RuSe2 (Pa-3) by DFT-PBEsol → a-axis length 5.917 Å, mass density 8.305 g/cm^3, nearest-neighbor distance averaged over all atoms 2.460 Å; vs observed: a = 5.921 Å (pyrite), density 8.25 g/cm³ (pyrite)
W3Mo2N5 (Cm), +0.5% biaxial strain in the (100) plane by DFT-r2SCAN → a-axis length 7.529 Å, b 2.873 Å, cell parameter along the c axis 10.01 Å, mass density 13.22 g/cm^3, nearest-neighbor distance averaged over all atoms 2.146 Å, d_min(N–first shell) 2.132 Å
YBi₂O₄Cl (P4/mmm), +1.5% biaxial strain in the (110) plane by DFT-PBEsol → a-axis length 3.864 Å, cell parameter along the c axis 8.962 Å, mass density 7.526 g/cm^3, nearest-neighbor distance averaged over all atoms 2.391 Å, d_min(Cl–first shell) 3.357 Å, distance from Cl to its farthest first-shell neighbor 3.864 Å; vs observed: unstrained YBi2O4Cl (P4/mmm): a = 3.85, c = 8.884 Å (synchrotron powder XRD)
ZnSnPAs (I212121) by DFT-PBEsol → a-axis length 5.709 Å, b 5.739 Å, cell parameter along the c axis 11.52 Å, mass density 5.103 g/cm^3, nearest-neighbor distance averaged over all atoms 2.428 Å